Computed values

We ran r2SCAN+D3(BJ) on perfluoronaphthalene (C10F8) and found that its mean atomic volume is 12.0 Å³ per atom. In experiments on it, the volume is 11.76 Å³/atom (100 K, diffraction).
We ran N12 on LiBa2CuAs2 (P-6m2, hexagonal) and found that its mean atomic volume is 25.2 Å³ per atom.